Simulation summary

| Formula | Symmetry | System | Functional | Remark | Result | measured |
|---|---|---|---|---|---|---|
| Ga2SbP | Pmc21 | on the lattice of Ga2AsP | HSE06 | - | theoretical direct band gap 0.930 eV; isotropic shear modulus μ (Hill approximation) 44.81 GPa; Hill-averaged Young's modulus 118.5 GPa; polycrystalline Poisson's ratio ν (Hill average) 0.322; polycrystalline longitudinal sound velocity 5.514 km/s; isotropic aggregate V$_{S}$ 2.826 km/s | - |
| rhombohedral ordered In$_{0.25}$Al$_{0.75}$Sb$_{0.5}$As$_{0.5}$ | R3m | -2.25% equibiaxial strain in (0001) | PBEsol | - | mean atomic volume 26 A^3/atom | - |
| orthorhombic ordered In$_{0.5}$Al$_{0.5}$P$_{0.5}$As$_{0.5}$ | Pmm2 | P = 6 GPa | PBEsol | - | longest P bond length in the first coordination shell 2.484 Å; volume change -7.059 % | - |
| hexagonal CoFe$_{3}$V$_{2}$ | P6$_{3}$/mmc | - | PBEsol | - | net magnetic moment μ 0.2 μB per atom | - |
| monoclinic ordered In$_{0.5}$Ga$_{0.5}$P$_{0.75}$As$_{0.25}$ | Pm | +0.75% equibiaxial strain in (001) | optB88-vdW | - | elastic strain energy 1.124 meV/atom; mean in-plane normal stress in the tension-positive convention 0.946 GPa | - |
| cubic F$_{3}$PdTl | Pm$\bar{3}$m | - | PBEsol | - | mean atomic volume 15 A^3/atom | - |
| Mg3BN3 | P4/mmm | - | OFR2 | doubtful | m$_{h}$* (harmonic average over directions) 0.773 mₑ | - |
| Rb4Te3Se | Pm | - | revTPSS | - | strong-absorption edge at α = 10 × 10⁴ cm⁻¹ 1.772 eV; R at 589 nm 27.96 %; n at 589 nm 2.442; imaginary part of the refractive index at 589 nm 1.308; n at 193 nm 1.448; imaginary part of the refractive index at 193 nm 1.473 | - |
| Cd5BeS3Te3 | Cm | -3.6% biaxial strain in the (001) plane | LAK | - | theoretical direct band gap 1.340 eV | - |
| orthorhombic PdSiZr | Pnma | +3% equibiaxial strain in (001) | PBEsol | - | theoretical band gap E$_{g}$ 0.0 eV | - |
| trigonal BInN$_{2}$ | P$\bar{3}$m1 | - | r2SCAN | doubtful: it relaxed to a cell whose proportions differ from the given one's by over 8% | electronic DOS in a window of about ±0.2 eV centered on the Fermi energy 0.319 states/eV per atom | - |
| orthorhombic B$_{4}$Co$_{2}$Ti | Immm | - | RPA@r2SCAN | - | ΔE$_{f}$ -0.5 eV atom⁻¹ | - |
| MnAs2O6 | P-31m | spins up-up-down | LDA (VWN)+U | - | net magnetic moment μ 0.2 μB per atom | - |
| orthorhombic ordered TiMo$_{0.5}$W$_{0.5}$Ag$_{3}$Al$_{3}$ | Fmmm | - | PBEsol | - | lattice parameter a 7.976 Å; cell length b 8.211 Å; c 15.54 Å; D$_{calc}$ 7.731 g cm⁻³; ⟨d$_{NN}$⟩ 2.745 Å; minimum first-shell distance around Al 2.701 Å | - |
| orthorhombic Ge$_{3}$NiPd$_{3}$Ti$_{2}$ | Amm2 | +1.5% equibiaxial strain in (001) | PBEsol | - | mean atomic volume 15 A^3/atom | - |
| eta-manganese(II) nitride | - | magnetic ordering: ferromagnetic | PBEsol | - | electronic DOS in a window of about ±0.4 eV centered on the Fermi energy 0.747 states/eV per atom; spin polarisation of the electronic states near the Fermi level -19.19 %; maximum site-projected spin moment 2.721 μ_B | Mn3N2 (I4/mmm): ordered moment = 3.4 μB (for Mn, 11 K, neutron powder diffraction) |
| tetragonal BaO$_{6}$SnV$_{2}$ | P4/mmm | - | r2SCAN | - | ΔE$_{f}$ -2.5 eV atom⁻¹ | - |
| tetragonal BaCa$_{2}$FGaO$_{4}$ | I4/mcm | -3% equibiaxial strain in (001) | HSE06 | - | relative change in the (001) interplanar spacing 1.411 % | - |
| orthorhombic Co$_{2}$Cu$_{3}$Pd$_{2}$ | Imm2 | ε = +2% along [100], all other strain components zero | HSE06 | - | theoretical band gap E$_{g}$ 0.0 eV | - |
| orthorhombic ordered Hg$_{0.5}$Zn$_{0.5}$Se | Pmc2$_{1}$ | - | PET-OMAD-S (machine-learned potential) | - | isotropic shear modulus μ (Hill approximation) 18.95 GPa; Hill-averaged Young's modulus 51.04 GPa; polycrystalline Poisson's ratio ν (Hill average) 0.347; polycrystalline longitudinal sound velocity 3.410 km/s; isotropic aggregate V$_{S}$ 1.652 km/s; θ$_{D}$ from elastic constants 188.2 K | - |
| rhombohedral In$_{2}$Se$_{6}$Zn$_{3}$ | R3 | +1.5% axial strain in the [11$\bar{2}$0] direction | r2SCAN | - | mean atomic volume 26 A^3/atom | - |
| tetragonal Cd$_{4}$Fe$_{5}$Mn | P4/mmm | - | LDA | - | elastic tensor component C$_{13}$ 137.7 GPa; elastic tensor component C$_{33}$ 181.2 GPa; elastic tensor component C$_{44}$ 91.45 GPa; maximum site-projected spin moment 2.486 μ_B; magnetocrystalline anisotropy energy (MAE, easy axis positive) 0.039 meV/atom; K$_{u}$ 0.465 MJ/m³ | - |
| tetragonal Pd$_{5}$TaZn$_{4}$ | P4/mmm | - | MACE-MPA-0 (machine-learned potential) | - | mean atomic volume 15 A^3/atom | - |
| rhombohedral C$_{3}$Hf$_{2}$OSn$_{2}$ | R$\bar{3}$m | P = 15 GPa | PET-OMAD-S (machine-learned potential) | - | bulk modulus 236 GPa | - |